First-principles data

Compound; Symmetry; System; experiment; Method; Result
InO; Pm-3m; -; -; DFT-r2SCAN; "density 7.89 g/cm³; energy above competing phases 1088 meV/atom; cohesive energy 3.08 eV/atom; states at Fermi level 0.75 per eV per atom"
Ag₂Br₃; R3̄c, No. 167; -; -; r²SCAN+rVV10; "plasma frequency along a 1.92 eV; plasma frequency along b 1.92 eV; plasma frequency along c 2.44 eV; highest plasma frequency of any direction 2.44 eV"
MoZrSi; Pnma, No. 62; -; -; DFT-r2SCAN; formation energy -0.76 eV per atom
YAl3O6; C2/c; -; -; a fit to the RPA's screening (on r²SCAN's bands); inverse range of the screening 1.44 Å⁻¹
CdAs2; I4122; -; -; r²SCAN+rVV10; bulk modulus 48 GPa
Cu2SiSe3; Cc; -; -; DFT-r2SCAN; volume 20.6 Å³ per atom
lithium chromium titanate; P4₃22, No. 95; -; -; r²SCAN+U; "density 3.94 g/cm³; energy above competing phases -10 meV/atom"
β-germanium(IV) nitride; -; -; Ge3N4 (Fd-3m): shear modulus 188 GPa (laser ultrasonics); DFT-PBEsol; "shear modulus 80 GPa; Young's modulus 209 GPa"
Co₄Tc₃Ge; I4/mmm, No. 139; -; -; r²SCAN, harmonic; "highest phonon at Γ without the LO shift by r2SCAN 280 cm⁻¹; most imaginary phonon (negative, or 0 if there is none) by r2SCAN -19 cm⁻¹; lowest optical phonon at Γ (negative if imaginary) by r2SCAN 123 cm⁻¹; top of the phonon spectrum by r2SCAN 294 cm⁻¹; lowest phonon among the waves that double the cell (negative if imaginary) by r2SCAN -19 cm⁻¹"
Cu₃GeS₄; I4̄2m, No. 121; -; -; r²SCAN, from the Fermi surface; mean plasma frequency 2.90 eV
NbCrCa₂O₆; P2₁/c, No. 14; (111̄) face; -; r²SCAN+U; surface energy 1.43 J/m²
MgZn3Te4; I-42m; (102) surface; -; DFT-r2SCAN; ionization energy 5.58 eV
NbTaSe; P4/nmm, No. 129; -; -; vdW-DF-cx; magnetic moment 0.00 μB per atom
AlFe₂Nd; Pmma, No. 51; -; -; r²SCAN+rVV10; volume 18.1 Å³ per atom
nevskite (BiSe); P-3m1; -; -; r²SCAN+rVV10; bulk modulus 36 GPa
Zr2ZnN; Cmcm; -; -; DFT-r2SCAN; "root-mean-square Fermi velocity 3.47 10⁵ m/s; plasma frequency along a 4.15 eV; plasma frequency along b 2.32 eV; plasma frequency along c 2.65 eV"